DFT results

- zinc-blende ZnSe [F-43m]: HSEsol calculated direct band gap 2.35 eV, theoretical density 5.36 g/cc, E_compound − E_competing phases -509 meV per atom [experimental value: band gap 2.6 eV (cubic), density 5.26 g/cm³ (300 K)]
- Ba2AuP [P21/m, monoclinic]: r2SCAN meta-GGA net magnetization 0.00 μ_B/atom
- NaReO4 [I41/a]: HSE06 hybrid DFT calculated direct band gap 5.40 eV, calculated band gap with SOC 5.35 eV, theoretical density 5.23 g/cc [experimental value: density 5.39 g/cm³ (298 K)]
- Li2ScInBr6 [C2/m, monoclinic]: r2SCAN+rVV10 theoretical density 4.09 g/cc, E_compound − E_competing phases 38 meV per atom, cohesive energy 3.49 eV atom⁻¹
- arsenolite (As4O6) [Fd-3m]: HSE06+D3 formation energy per atom -1.19 eV atom⁻¹ [experimental value: formation enthalpy -1313.9 kJ/mol (octahedral, 298 K)]
- Li2EuIn2Ge2 [R-3m, rhombohedral]: r2SCAN+rVV10 atomic volume 20.9 Å^3/atom
- Tl4Bi3Cu3O8 [P1, triclinic]: HSE06 hybrid DFT calculated direct band gap 1.89 eV
- orthorhombic LiInS2: HSE06 hybrid DFT calculated direct band gap 3.35 eV [experimental value: band gap 3.57 eV (orthorhombic)]
- FeCl3 [P63/mcm, hexagonal]: r2SCAN+rVV10 atomic volume 23.5 Å^3/atom [experimental value: FeCl3 (R-3): volume 23.12 Å³/atom (diffraction)]
- CrWCl6 [P2/m, monoclinic]: r2SCAN+U net magnetization 0.00 μ_B/atom
- RbBi2F7 [Cmmm, orthorhombic]: r2SCAN meta-GGA fraction of bismuth s states at the valence band edge 30 %
- Ca2YNbO6 [R3, rhombohedral]: r2SCAN meta-GGA ion-clamped dielectric constant (r²SCAN) 3.90
- KLa3P2S2 [R-3m, rhombohedral]: HSE06 hybrid DFT calculated electronic band gap 1.13 eV
- TiOF [P4/mmm], double counting: following, kelvin: 600: PBEsol+DMFT at 600 K magnetic-ion PDOS normalized to the total DOS at the poorer DMFT gap edge (0 when the gap is absent or determined by a wide band) 0.0 %
- Cs4Pu3O12 [I4/mmm, tetragonal]: r2SCAN meta-GGA maximum magnetic moment on an individual atom 1.91 μ_B, spontaneous magnetization 0.00 T, energy by which FM order is favored over the best competing order -14 meV per magnetic atom
- Na2Ga2As2O [R3m, rhombohedral]: r2SCAN meta-GGA net magnetization 0.00 μ_B/atom